Computed values

According to GGA-PBEsol, SnGeTe2 in R-3m (-0.8% biaxial strain in the (0001) plane) has a volume of 28.1 Å3/atom.

According to PBE+D3(BJ), SbVS4 in P-6m2 (spins alternating (0001) planes) has a volume of 19.2 Å3/atom.

At the GFN1-xTB (tight binding) level, Ge₂Sn₃ in R-3m shows a volume of 29.9 Å3/atom.

According to GGA-PBEsol, L12 CuNi₃ (under 4 GPa) has a volume of 10.4 Å3/atom.

According to GFN1-xTB (tight binding), NiSi2 in Fm-3m (-2.25% uniaxial strain along [110]) has a volume of 15.2 Å3/atom. In experiments on unstrained NiSi2 (Fm-3m), the volume is 13.17 Å³/atom (diffraction).

At the MACE-MPA-0 (machine-learned potential) level, SnGeS₄ in I-4 (uniaxially strained by +1.6% along [100]) shows a volume of 27.6 Å3/atom.

At the GGA-PBEsol level, TiMoN₂ in C2/m (-0.8% biaxial strain parallel to (100)) shows a volume of 9.5 Å3/atom.

At the DFT-LDA level, gallium(II) sulfide (GaS) in R-3m (-1.2% biaxial strain parallel to (0001)) shows a volume of 20.3 Å3/atom. In experiments on unstrained GaS (P63/mmc), the volume is 21.57 Å³/atom (diffraction).

At the GGA-PBEsol level, BAlNP in R3m shows a volume of 11.4 Å3/atom.

According to MACE-MPA-0 (machine-learned potential), HfNb₄C₅ in R-3m (-1.2% biaxial strain parallel to (0001)) has a volume of 11.4 Å3/atom.

According to r²SCAN, zinc-blende FeN in F-43m (at 12 GPa) (remark: doubtful) has a volume of 9.0 Å3/atom. Measurements on FeN (F-43m) at ambient pressure find a volume of 9.99 Å³/atom (diffraction).

According to r²SCAN+SOC, ZrMoN₂ in P-6m2 has a volume of 11.0 Å3/atom.